Calculated properties

When ZrNb₂V₃N₆ (P3m1) (-1% uniaxial strain along [0001]) is calculated with PBE, the cell parameter a is 2.930 angstrom, the c-axis lattice parameter is 15.92 angstrom, the mass density is 7.212 g/cm³, the mean nearest-neighbour distance is 2.132 angstrom, the shortest N nearest-neighbour distance is 2.074 angstrom and the maximum first-shell bond length around nitrogen is 2.468 angstrom.

When CuS (Fm-3m) (on the lattice of CuSe) is calculated with PBEsol, the electronic density of states near the Fermi level (within about 0.2 eV) is 0.613 states/eV per atom and the average band velocity magnitude at EF is 6.803 10⁵ m/s.

We ran PBE+D3 on CuAu-ordered Ga2PAs (P-4m2) (+1.6% biaxial strain in the (001) plane, other dimensions held) and found that its electron effective mass m* is 0.04 mₑ.

When Cu3Au-type PdAu₃ (-3% uniaxial strain along [001]) is calculated with PBEsol (remark: without LO-TO splitting), the top zone-centre optical mode is 179 cm-1.

We ran PBE on cubic LaAlO₃ (+3% uniaxial strain along [110]) and found that its hole effective mass mh* harmonically averaged over directions is 0.937 mₑ, its strain energy per atom is 9.339 meV per atom and its axial stress under uniaxial loading (tensile positive) is 9.077 GPa.

When MgZn₅O₆ (P4̄m2) (-0.75% uniaxial strain along [100]) is calculated with PBE0@PBE, the calculated minimum direct band gap is 3.374 eV.

When BaTiO₃ (C222₁) (+0.8% biaxial strain in the (001) plane) is calculated with rigid-ion Morse (force field) (remark: doubtful), the volume is 13 Å³/atom. Experiment gives unstrained BaTiO3 (R3m) a volume of 12.84 Å³/atom (diffraction).

We ran PW91 on rock salt AgBr (Fm3̄m) (+1% biaxial strain in the (111) plane) (remark: doubtful) and found that its hole effective mass mh* harmonically averaged over directions is 0.580 mₑ. In experiments on unstrained AgBr (Fm-3m), the hole mass is 0.79 m_e (single crystal, polaron mass; one of two values from band anisotropy, cyclotron resonance).

We ran PBEsol on ScCu₂ (I4/mmm) (at 15 GPa) and found that its lowest zone-center optical phonon frequency (negative if imaginary) is 202.1 cm-1.

We ran RPBE on Sn₃CO₈ (C2) (remark: doubtful: it includes the strain energy of another functional's geometry) and found that its heat of formation is -1.0 eV per atom.

When Nb4AsP3 (C2) (+2.4% biaxial strain in the (001) plane) is calculated with vdW-DF-cx, the electronic density of states near the Fermi level (within about 0.2 eV) is 0.158 states/eV per atom.

When Ti3AlN4 (P3m1) is calculated with PET-OMAD-S (machine-learned potential), the volume is 12 Å³/atom.

We ran LDA on A15 Cr₃Ir and found that its electronic density of states near the Fermi level (within about 0.2 eV) is 1.486 states/eV per atom.

When W2SSeTe2 (P3m1) (at 2 GPa) is calculated with HSE06@PBE, the calculated Eg is 1.0 eV.

We ran MACE-MPA-0 (machine-learned potential) on Al₅BSb₆ (P3m1) and found that its B0 is 58 GPa.

When LiNbSe₃ (P4mm) is calculated with PBE (remark: doubtful: it relaxed to a cell whose proportions differ from the given one's by over 8%), the volume is 33 Å³/atom.

We ran PBEsol on PtAuIn4 (R-3m) (+2.25% biaxial strain in the (0001) plane) and found that its volume is 23 Å³/atom.

We ran PET-OMat-S (machine-learned potential) on LiSrGaP2 (I-4m2) and found that its volume is 20 Å³/atom.

When MnCo (P-6m2) is calculated with PBEsol, the volume is 10 Å³/atom.

We ran SevenNet-l3i5 (machine-learned potential) on In4P3As (P-4m2) and found that its heat of formation is -0.2 eV per atom.

When ScAlBN₃ (P3̄m1) is calculated with PET-OMat-S (machine-learned potential) (remark: without LO-TO splitting), the top zone-centre optical mode is 1066 cm-1.

When RuCo₂PdSi₈ (P4/mmm) is calculated with SevenNet-l3i5 (machine-learned potential) (remark: doubtful: it relaxed to a cell whose proportions differ from the given one's by over 8%), the B0 is 160 GPa.

We ran PBE on HfWV2O8 (Cmmm) (no spin) and found that its cell parameter a is 6.668 angstrom, its unit-cell parameter b is 6.702 angstrom, its c-axis lattice parameter is 5.945 angstrom, its mass density is 7.402 g/cm³ and its mean nearest-neighbour distance is 1.977 angstrom.

We ran PET-OMat-S (machine-learned potential) on Ir₃VO₈ (Cmmm) and found that its polycrystalline shear modulus in the Voigt-Reuss-Hill approximation is 97.06 GPa, its Young's modulus (Voigt–Reuss–Hill average) is 255.9 GPa, its Poisson's ratio (Hill) is 0.318, its polycrystalline P-wave velocity is 6.144 km/s, its transverse sound velocity vt of the polycrystalline aggregate is 3.174 km/s and its Debye temperature (elastic) is 477.8 K.